According to PET-OMat-S (machine-learned potential), Ag3Rb3Sb2 [R-3m, No. 166] has a mean atomic volume of 35.4 A^3/atom.

At the PBEsol level, BaCaNi [P2_1/m, No. 11] (uniaxial [100] strain of +1%) shows a mean atomic volume of 33.1 A^3/atom.

According to AM05, AgMgSn2Sr [I-4m2, No. 119] has a mean atomic volume of 26.0 A^3/atom.

According to PBEsol, ordered InBr0.75Cl0.25 [Cm, No. 8] has a mean atomic volume of 29.7 A^3/atom.

According to r²SCAN-L, HfIrCoAl [F-43m] has a mean atomic volume of 14.9 A^3/atom.

At the r2SCAN level, PdTi [P4/nmm, No. 129] shows a mean atomic volume of 15.7 A^3/atom. Experiment gives PdTi (Pm-3m) a volume of 16.08 Å³/atom (diffraction).

According to SOGGA, V2IrC [R3m] has a mean atomic volume of 11.1 A^3/atom.

According to PBEsol, ScRhNiCd [F-43m] has a mean atomic volume of 15.3 A^3/atom.

According to PBEsol, AlAs2GaIn2PSb [Pm, No. 6] has a mean atomic volume of 26.2 A^3/atom.

According to PBEsol, potassium hexafluoroarsenate [R-3, No. 148] (uniaxial [0001] strain of +1.5%) has a mean atomic volume of 14.7 A^3/atom. In the lab, unstrained KAsF6 (R-3) shows a volume of 14.17 Å³/atom (291 K, diffraction).

According to r2SCAN, AlScSe3TeZn [P1, No. 1] has a mean atomic volume of 27.8 A^3/atom.

At the HSE06 level, HfCu3Se4 [P-43m] shows a mean atomic volume of 24.2 A^3/atom.

According to PET-OMat-S+D3(BJ) (machine-learned potential), β-gallium(II) sulfide has a mean atomic volume of 21.3 A^3/atom. In experiments on it, the volume is 21.57 Å³/atom (diffraction).

According to r2SCAN, CuFe2Pt [P4/mmm, No. 123] has a mean atomic volume of 12.8 A^3/atom.

According to PET-MAD-S 1.6 (machine-learned potential), HfThI8 [I-4m2] has a mean atomic volume of 38.8 A^3/atom.

At the WC level, PdAgZn2 [Fm-3m] shows a mean atomic volume of 14.5 A^3/atom.

According to LAK, Al2GeMgN4 [I-42m, No. 121] has a mean atomic volume of 11.1 A^3/atom.

At the HSE06 level, Ag2Al3Sc [P6/mmm, No. 191] shows a mean atomic volume of 18.0 A^3/atom.

At the HSE06 level, HgSc2SeTe3 [P1, No. 1] shows a mean atomic volume of 35.6 A^3/atom.

At the N12 level, MgTe6Zn5 [Pmm2, No. 25] shows a mean atomic volume of 29.0 A^3/atom.

At the r²SCAN+rVV10 level, In2Ga4NP4As [P1] shows a mean atomic volume of 20.3 A^3/atom.

According to optB88-vdW, Br3ClCs2Hg [Immm, No. 71] has a mean atomic volume of 38.3 A^3/atom.

At the r2SCAN level, SrGaSi [P-6m2] shows a mean atomic volume of 23.9 A^3/atom.

At the r2SCAN level, ScSF [P4/nmm] shows a mean atomic volume of 13.7 A^3/atom.

At the GFN1-xTB (tight binding) level, aluminium phosphide [P4_2/mnm, No. 136] (+3% biaxial strain parallel to (100)) shows a mean atomic volume of 23.2 A^3/atom.

At the Stillinger-Weber (force field) level, Cd3SSe2 [Cmc2_1, No. 36] shows a mean atomic volume of 26.7 A^3/atom.

According to PET-OMat-S (machine-learned potential), ordered Hf0.5Ti0.5Ni2 [F-43m, No. 216] has a mean atomic volume of 13.1 A^3/atom.

According to r2SCAN, GaAlPBi [P3m1] has a mean atomic volume of 25.7 A^3/atom.

At the SCAN+rVV10 level, Fr2I6KY [Fm-3m, No. 225] shows a mean atomic volume of 49.4 A^3/atom.

According to MS0, CrRh2Sn [I4/mmm, No. 139] has a mean atomic volume of 14.8 A^3/atom.

At the PBEsol level, Ba2GeO4 [I4/mmm] shows a mean atomic volume of 14.7 A^3/atom.

According to PBEsol, Ag2SnSb [R-3m] has a mean atomic volume of 22.3 A^3/atom.